Simulation summary

GaAlNP in #25, +0.75% uniaxial strain along [100]
functional: PET-OMAD-S (machine-learned potential)
energy difference ΔE with respect to the unstrained lattice: 0.600 meV per atom
uniaxial normal stress (compression negative): 1.720 GPa

zinc-blende AlP in F-43m
functional: GFN1-xTB (tight binding)
cell volume per atom: 21.5 Å³/atom

BeAl in #221
functional: MACE-MPA-0 (machine-learned potential)
cell volume per atom: 12.3 Å³/atom

vacancy-ordered double perovskite Cs2SnI6
functional: PBEsol
cell volume per atom: 42.9 Å³/atom
measured: volume = 43.67 Å³/atom (293 K, diffraction)